Computed values

At the vdW-DF-C09 level, orthorhombic GaRuMg (No. 47) shows a volume of 18.2 Å^3/atom.

At the BLYP+D3(BJ) level, tetragonal MgCs2I2Cl2 (No. 139) shows a volume of 36.3 Å^3/atom.

According to r2SCAN, tetragonal Al2S2Se (No. 109) has a volume of 24.6 Å^3/atom.

At the r2SCAN level, orthorhombic Zr2HfLu (No. 65) shows a volume of 24.1 Å^3/atom.

At the LDA level, trigonal WNb5C3 (No. 156) shows a volume of 13.3 Å^3/atom.

At the rMS-RPBEl level, AuPdAgIn (Pmmm) shows a volume of 17.3 Å^3/atom.

At the MEAM (force field) level, rock-salt TiC (No. 225) shows a volume of 10.8 Å^3/atom. As measured, it has a volume of 10.13 Å³/atom (diffraction).

According to GAM, Pb4ZnS4Te (Imm2) has a volume of 35.8 Å^3/atom.

At the HSE06 level, rock-salt InN (No. 225) shows a volume of 12.5 Å^3/atom. Measurements on InN (P63mc) find a volume of 15.39 Å³/atom (diffraction).

According to LC-ωPBE, NaLi2MoF6 (R-3) (+3% uniaxial strain along [0001]) has a volume of 12.4 Å^3/atom.

According to PBEsol, CuInSn (P63mc) has a volume of 21.1 Å^3/atom.

According to r2SCAN, CsCaLaBr6 (P312) has a volume of 44.1 Å^3/atom.

At the MS0 level, CaPdAlSi2 (I-4m2) (+1.2% biaxial strain in the (100) plane) shows a volume of 17.9 Å^3/atom.

At the OFR2 level, orthorhombic HfTi3 (No. 38) shows a volume of 18.2 Å^3/atom.

At the PBEsol level, monoclinic InSbO4 (No. 14) shows a volume of 12.3 Å^3/atom.

At the GAM level, SrPdPt2O6 (Cmmm) shows a volume of 13.0 Å^3/atom.

At the PET-OMat-S+D3(BJ) (machine-learned potential) level, monoclinic NS (No. 14) (at 3 GPa) shows a volume of 14.5 Å^3/atom.

At the MACE-MPA-0 (machine-learned potential) level, monoclinic In4AuPd2 (No. 12) shows a volume of 22.5 Å^3/atom.

According to SG4, trigonal Hg5MgSe4Te2 (No. 156) (+2% biaxial strain in the (0001) plane) has a volume of 31.1 Å^3/atom.

According to PBEsol, monoclinic CuLi5O4 (No. 12) has a volume of 9.4 Å^3/atom.

According to r2SCAN, tetragonal Fe2Pt5Ni (No. 139) has a volume of 14.2 Å^3/atom.

According to HSE06, delafossite CoPdO2 (No. 166) (+1.2% biaxial strain in the (0001) plane) has a volume of 10.3 Å^3/atom.

According to r2SCAN, orthorhombic PdV (No. 51) has a volume of 13.9 Å^3/atom.

According to r2SCAN+D3(BJ)-ATM, monoclinic HgAu2SiS3Se (No. 8) (remark: doubtful: it relaxed to a cell whose proportions differ from the given one's by over 8%) has a volume of 23.0 Å^3/atom.

At the PBEsol level, rhombohedral Pb5S3Se2 (No. 166) (-1.5% uniaxial strain along [0001]) shows a volume of 26.6 Å^3/atom.

At the WC level, lonsdaleite Si (-0.5% uniaxial strain along [0001]) shows a volume of 20.2 Å^3/atom. As measured, unstrained Si (Fd-3m) has a volume of 20.02 Å³/atom (diffraction).

According to r2SCAN, tetragonal Cr2LaSi2C (No. 123) (-0.5% uniaxial strain along [001]) has a volume of 14.4 Å^3/atom.

According to SevenNet-l3i5+D3(BJ) (machine-learned potential), monoclinic NbInO4 (No. 13) has a volume of 12.4 Å^3/atom. Experiment gives it a volume of 11.96 Å³/atom (diffraction).

At the HISS level, tetragonal Cs2GeCl5Br (No. 107) (+1.6% uniaxial strain along [110]) shows a volume of 32.2 Å^3/atom.

According to mBEEF, orthorhombic Al2GaP2N (No. 44) has a volume of 16.7 Å^3/atom.

At the PET-OMAD-S+D3(BJ) (machine-learned potential) level, Li3Sb (Pm-3n) shows a volume of 15.9 Å^3/atom. Experimentally, Li3Sb (Fm-3m) has a volume of 17.75 Å³/atom (diffraction).

According to PBEsol, FeIn3 (P42/mnm) has a volume of 20.4 Å^3/atom.